| crystal | space group | case | functional | result | experimental value |
|---|---|---|---|---|---|
| AuY2LiO2Te2 | P-4m2 | under uniaxial strain of +2.4% in the [100] direction, other dimensions fixed | evGW0@r2SCAN | calculated min. direct gap 2.143 eV | - |
| Zr4AuIn3 | P4/mmm | - | vdW-DF2 | density of electronic states g(E) within roughly 0.2 eV on either side of the Fermi level 0.749 states/eV per atom | - |
| Cu3AuPt2 | P4/mmm | - | optPBE-vdW | lowest zone-center optical phonon frequency (negative if imaginary) 76.27 cm-1 | - |
| Ga4CdSb4Te | R3m | - | hybrid DFT (HSE06) | calculated min. direct gap 0.667 eV | Ga4CdSb4Te (alloy, F-43m): band gap 0.8 eV (300 K, handbook value) |
| MgCaLi2Cl6 | R3 | - | EV93 | electron effective mass m* 1.48 m0 | - |
| TlKSe2 | I4/mcm | - | hybrid DFT (HSE06) | calculated band-gap energy 1.90 eV | - |
| Zn3HgTe4 | Pmm2 | - | Stillinger-Weber (force field) | bulk modulus K 50 GPa | - |
| InAl5Mg2 | C222 | - | hybrid DFT (HSE06) | E_f 0.03 eV/atom | - |
| ScCsS2 | R-3m | - | r2SCAN+rVV10 | V/N 25.5 Å³ per atom | - |
| LaRbO2 | P6_3/mmc | - | DFT (r2SCAN) | lowest zone-center optical phonon frequency (negative if imaginary) 37.32 cm-1; mean clamped-ion dielectric constant 3.549; static refractive index n(0) averaged over directions 1.884; ne − no -0.146 | - |
| YbCs2Cl4 | I4/mmm | external pressure of 4.5 GPa | hybrid DFT (HSE06) | lowest zone-center optical phonon frequency (negative if imaginary) 44.84 cm-1 | - |
| SnZnCu2S3Se | P1 | - | DFT (r2SCAN) | V/N 20.6 Å³ per atom | - |